{"formula": "Cs2AuCl", "sg": "Fm-3m", "xc": "DFT-r2SCAN", "formation energy from the elements [eV per atom]": -1.27}
{"formula": "Li2Cd", "sg": "P6222", "xc": "DFT-r2SCAN", "calculated bandgap energy [eV]": 0.00}
{"formula": "AgInTe2", "sg": "R3m", "xc": "DFT-r2SCAN", "mean atomic volume [Å³/atom]": 34.4, "expt.": "AgInTe2 (I-42d): volume 33.02 Å³/atom (diffraction)"}
{"formula": "Ca7Pd3O12", "sg": "C2", "xc": "DFT-r2SCAN", "mean atomic volume [Å³/atom]": 12.6}
{"formula": "Y5Si3O12N", "sg": "P21/m", "xc": "DFT-r2SCAN", "mean atomic volume [Å³/atom]": 12.3}
{"formula": "Pb2HgSe3", "sg": "R3m", "xc": "r2SCAN+rVV10", "formation energy from the elements [eV per atom]": -0.49}
{"formula": "Mg2VO3", "sg": "Fddd", "case": "temperature: 300, grain: 20, mass of: V, mass: 24.3", "xc": "Boltzmann equation in r2SCAN+U, with V's mass set to 24.3", "remark": "without scattering by spins", "κ_ph along b (300 K, Peierls–Boltzmann equation, r²SCAN+U, mass substitution on one element) [W/mK]": 32.09, "r²SCAN+U Boltzmann transport lattice thermal conductivity κ_lat along c at 300 K with one element assigned a different mass [W/mK]": 25.44, "κ_l,avg (grain size 20 nm, T = 300 K, BTE/r2SCAN+U, mass of one species changed) [W/mK]": 10.75}
{"formula": "CdZnAs2", "sg": "Pca21", "xc": "DFT-HSE06", "calculated smallest direct band-gap energy E_g,dir [eV]": 0.94}
{"formula": "BaMgPd2O6", "sg": "P-31m", "xc": "DFT-r2SCAN", "ρ_calc [g/cc]": 5.35, "decomposition energy ΔE_d (compound minus competing phases) [meV atom⁻¹]": 17, "cohesion energy [eV per atom]": 4.47}
{"formula": "Mg2Ti3O8", "sg": "P31c", "xc": "r2SCANh", "net magnetization [μB/atom]": 0.00}
{"formula": "WPtGa4", "sg": "F222", "xc": "DFT-r2SCAN", "net magnetization [μB/atom]": 0.00}
{"formula": "(010) Pd4BH3 surface", "sg": "Pbam", "xc": "DFT-r2SCAN", "E_surf [J/m^2]": 0.80}
{"formula": "SrMn2Bi2", "sg": "P-3m1", "xc": "DFT-HSE06", "calculated smallest direct band-gap energy E_g,dir [eV]": 0.94, "ρ_calc [g/cc]": 6.65}
{"formula": "Ba7O6", "sg": "P-3m1", "case": "spin-orbit: if heavy", "xc": "linear response in r2SCAN", "electron-phonon mass enhancement parameter λ": 0.28}
{"formula": "D03 triiron silicide", "xc": "DFT-r2SCAN", "largest site-resolved magnetic moment [μB]": 2.65, "μ_0M_s [T]": 1.72, "absolute value of the spin polarization at E_F [%]": 40, "magnetic energy difference ΔE = E_other − E_FM (lowest-energy other order) [meV per magnetic atom]": 80, "expt.": "ordered moment 1.2 μB (for Fe), saturation magnetisation 1.24 T"}
{"formula": "Li5Si2B12", "sg": "P21/m", "xc": "DFT (LDA)", "TD-DFT reflectivity R at λ = 58.4 nm [%]": 9.2, "TD-DFT reflectivity R at λ = 30.4 nm [%]": 0.34, "TDDFT absorption depth at 58.4 nm [nm]": 20.3, "TDDFT absorption depth at 30.4 nm [nm]": 89.5}
{"formula": "CuPdO2", "sg": "Pmmm", "xc": "r2SCAN, with independent particles", "193 nm k value of the film": 1.68, "optical constant n of the film at a wavelength of 193 nm": 2.00, "layer thickness d (OD = 3, λ = 193 nm) [nm]": 63}
{"formula": "Mg4Zn5V6O24", "sg": "I-4", "case": "temperature: 300", "xc": "Boltzmann equation in PET-MAD, on a structure that the potential relaxed and DFT didn't", "mean LTC at 300 K (phonon Boltzmann equation, machine-learned force field) [W/mK]": 1.28, "largest eigenvalue of the κ_l tensor at 300 K (MLIP + BTE) [W/mK]": 1.45, "LTC in the most thermally resistive direction at 300 K from the phonon Boltzmann equation with MLIP force constants [W/mK]": 0.93, "κ_L,max/κ_L,min at 300 K (MLIP, BTE)": 1.56, "isotopically pure mean κ_L at 300 K (MLIP, BTE) [W/mK]": 1.28, "average fractional linewidth Γ/ω at T = 300 K from the phonon BTE with an ML potential [%]": 5.58}
{"formula": "LiTi3Pd2O", "sg": "Fd-3m", "xc": "DFT-r2SCAN", "remark": "the magnetic order is undecided", "net magnetization [μB/atom]": 0.08}
{"formula": "CdAlAsTe", "sg": "R3m", "xc": "DFT-HSE06", "net magnetization [μB/atom]": 0.00}
{"formula": "Zr6ReTe2", "sg": "P-62m", "xc": "r2SCAN+rVV10", "ρ_calc [g/cc]": 8.39, "decomposition energy ΔE_d (compound minus competing phases) [meV atom⁻¹]": 22, "cohesion energy [eV per atom]": 5.95, "total density of states (TDOS) at E_F [per eV per atom]": 0.90}
{"formula": "HfZrCu", "sg": "I4mm", "case": "wavelength: 633, thickness: 10", "xc": "DFT-r2SCAN", "b* value": -7, "C*_ab": 8, "planar-surface α_s [%]": 41, "luminous transmittance in daylight (10 nm film) [%]": 21, "photon-energy span of the hyperbolic band [eV]": 0.00, "reflectance difference between polarizations at 633 nm [points]": 11}
{"formula": "GeMo4Se8", "sg": "F-43m", "case": "(511) surface", "xc": "r2SCAN+rVV10", "E_surf [J/m^2]": 0.73}
{"formula": "15R-zinc(II) sulfide", "xc": "r2SCAN+rVV10", "ρ_calc [g/cc]": 4.18, "decomposition energy ΔE_d (compound minus competing phases) [meV atom⁻¹]": -570, "cohesion energy [eV per atom]": 3.35, "expt.": "ZnS (phase not stated): cohesive energy 3.16 eV per atom; ZnS (wurtzite 2H, P63mc): density 4.09 g/cm³ (X-ray density)"}